According to LDA, anion-doped polar o-HfO2 with 3.12% of the anion sites occupied by N and 1.56% of the O sites vacant as charge compensation ((111) film at -2% biaxial strain, Hf32O61N2 cell) (remark: not checked against measurements) has a unit-cell dimension a of 5.143 Å, a unit-cell dimension along the b axis of 4.944 Å and a c-axis lattice parameter of 4.987 Å. At the r2SCAN level, zinc blende GaN with Ca on 4.17% of the cation sites and Ta on 2.08% of the cation sites (stress-free, one quasi-random Ga45Ca2TaN48 cell) (remark: not checked against measurements) shows a unit-cell dimension a of 4.538 Å. According to PBEsol, rutile-phase TiO2 containing 1 Sc and 1 Ta in place of Ti atoms per 16 formula units (lowest arrangement found, stress-free, space group Fmm2, the ideal rutile cell's axes a ≤ b) (remark: not checked against measurements) has a length of lattice vector a of 4.614 Å, a length of lattice vector b of 4.614 Å, a c-axis lattice constant of 2.967 Å, a unit-cell volume per formula unit (V/Z) of 31.58 Å3 and a largest deviation of α, β or γ from 90° of 0.1 degrees. At the LDA level, polar orthorhombic (Pca21) Hf0.5Zr0.5O2 ((001) film at -3% biaxial strain, one quasi-random Hf16Zr16O64 cell) (remark: not checked against measurements) shows a unit-cell dimension a of 5.042 Å, a unit-cell dimension along the b axis of 4.847 Å and a c-axis lattice parameter of 5.127 Å. At the r2SCAN level, wurtzite Al0.83Sc0.17N doped with 8.33% Y on the cation sites (stress-free, one quasi-random Al36Sc8Y4N48 cell) (remark: not checked against measurements) shows a unit-cell dimension a of 3.249 Å and a c-axis lattice parameter of 5.045 Å. At the r2SCAN+rVV10 level, Mg/Ta co-substituted wurtzite AlN with cation-site fractions of 25% Mg and 12.5% Ta ((0001) film at -2% biaxial strain, one quasi-random Al30Mg12Ta6N48 cell) (remark: not checked against measurements) shows a unit-cell dimension a of 3.153 Å and a c-axis lattice parameter of 5.140 Å. According to PBEsol, oxygen-deficient Mg-doped rutile TiO2 (1 Ti-site Mg and 1 O vacancy in 8 f.u.) (lowest arrangement found, (101) film clamped to the lattice of SnO2, space group P1, the ideal rutile cell's axes) (remark: not checked against measurements; for one orientation of the dopants) has a length of lattice vector a of 4.747 Å, a length of lattice vector b of 4.770 Å, a c-axis lattice constant of 2.954 Å, a unit-cell volume per formula unit (V/Z) of 33.35 Å3 and a largest deviation of α, β or γ from 90° of 3.6 degrees. According to r2SCAN, tetragonal tin monophosphide has a length of lattice vector a of 3.835 Å and a c-axis lattice parameter of 6.086 Å. In experiments on it, a = 3.831, c = 5.963 Å.